First-principles data

crystal, space group, case, functional, volume per atom [Å³/atom], measured
CuAgZnSiSTe3, "P1, no. 1", (001)-plane biaxial strain: -0.8%, PBEsol, 24.9, -
Tl2PbCl4, "C2/m, no. 12", -, AM05, 35.4, -
CsRb2AgF4, Imm2, -, LDA, 20.1, -
Fr2WOCl5, I4mm, -, PBEsol, 30.0, -
VP2, C2/m, -0.8% uniaxial strain along [001], HSE06, 13.2, -
Pt3RhCu2Al6, I4mm, -, PBEsol, 13.7, -
Hf2CN4, "P-3m1, no. 164", under uniaxial strain of -1% in the [0001] direction, HSE06, 12.1, -
ordered Ga2Se0.5Te2.5, "R-3m, no. 166", -, LDA, 24.7, -
Mg2NiN2, "C2/m, no. 12", (001)-plane biaxial strain: +3%, r2SCAN, 12.5, -
BaMgSbF, "P4/nmm, no. 129", -, LDA, 24.3, -
LaYInZn, "F-43m, no. 216", -, r2SCAN, 27.0, -
vanadyl phosphate, "P4/nmm, no. 129", -, BEEF-vdW, 12.8, VPO5 (Pnma): volume 11.87 Å³/atom (diffraction)
LaAg4In2, "I4/mmm, no. 139", -, r2SCAN+SOC, 21.3, -
TaPt, Cmcm, +3% biaxial strain in the (010) plane, PBEsol, 16.9, -
BaCaCu, "I4mm, no. 107", -, r2SCAN, 33.9, -
SiGe4C, "P3m1, no. 156", under uniaxial strain of +1.5% in the [1-100] direction, PET-MAD-S 1.6 (machine-learned potential), 18.8, -
Zr4CuGaC2, "P-6m2, no. 187", -, SevenNet-0 (machine-learned potential), 16.9, -
B3NP2, "Imm2, no. 44", -, PBEsol, 9.5, -
SrSn2S3, I4/mmm, -, AM05, 25.4, -
Ti4ZnC2Sb, "P-6m2, no. 187", -, PET-OMat-S (machine-learned potential), 14.5, -
CaVZnF6, "P312, no. 149", -, r2SCAN, 13.2, -
BaBrI, "P4/nmm, no. 129", -, r2SCAN, 39.0, -
Cd2Zn2S3Te, "P3m1, no. 156", -, PET-OMAD-S (machine-learned potential), 23.9, -
KLiO, "F-43m, no. 216", -, rSCAN, 16.2, -